{"formula": "Sr2BaSb2", "sg": "P-3m1, #164", "xc": "vdW-DF3-opt1", "harmonic mean of the directional hole effective masses [mₑ]": 0.255, "Voigt–Reuss–Hill shear modulus [GPa]": 14.79, "Hill-averaged Young's modulus [GPa]": 38.07, "second-order elastic constant C11 [GPa]": 59.59, "second-order elastic constant C12 [GPa]": 24.31}
{"formula": "CaIn2SnO6", "sg": "R3", "xc": "SevenNet-l3i5 (machine-learned potential)", "cell volume per atom [Å³/atom]": 13.6}
{"formula": "CuLi5O2Te", "sg": "P4/mmm, #123", "xc": "GW (G₀W₀@HSE06)", "calculated band gap [eV]": 3.04}
{"formula": "InSc2Te", "sg": "R3m, #160", "xc": "r2SCAN meta-GGA", "formation energy [eV atom⁻¹]": -0.75}
{"formula": "SiGeS2", "sg": "Cm, #8", "xc": "r²SCAN+D3(BJ)", "calculated band gap [eV]": 0.23}
{"formula": "InZn2NO2", "sg": "Cmc2_1, #36", "case": "lattice parameters set to Zn2GaNO2 values", "xc": "sX-LDA", "calculated band gap [eV]": 1.84}
{"formula": "NiMg2", "sg": "I4/mcm, #140", "lab value": "NiMg2 (P6222): formation enthalpy -51.9 kJ/mol, or -0.179 eV/atom", "xc": "DFT-LDA", "remark": "doubtful: it includes the strain energy of another functional's geometry", "formation energy [eV atom⁻¹]": -0.15}
{"formula": "SrSi2-type BaSi2", "lab value": "BaSi2 (P-3m1): volume 25.20 Å³/atom (diffraction)", "xc": "PET-OMAD-S (machine-learned potential)", "cell volume per atom [Å³/atom]": 24.8}
{"formula": "cubic VCsF3", "xc": "PBEsol+D3(BJ)-ATM", "cell volume per atom [Å³/atom]": 14.7}
{"formula": "LaBiTiAlO6", "sg": "R3", "xc": "HSE03", "calculated band gap [eV]": 1.47}
{"formula": "NbTaAsP", "sg": "Imm2, #44", "xc": "DFT (PBEsol)", "lowest optical phonon frequency at Γ (imaginary shown as negative) [cm^-1]": 138.0}
{"formula": "YBaSe2F", "sg": "P4/mmm, #123", "case": "(001) in-plane biaxial strain of -3%", "xc": "DFT (PBEsol)", "remark": "without LO-TO splitting", "highest-frequency Γ mode without LO–TO splitting [cm^-1]": 418}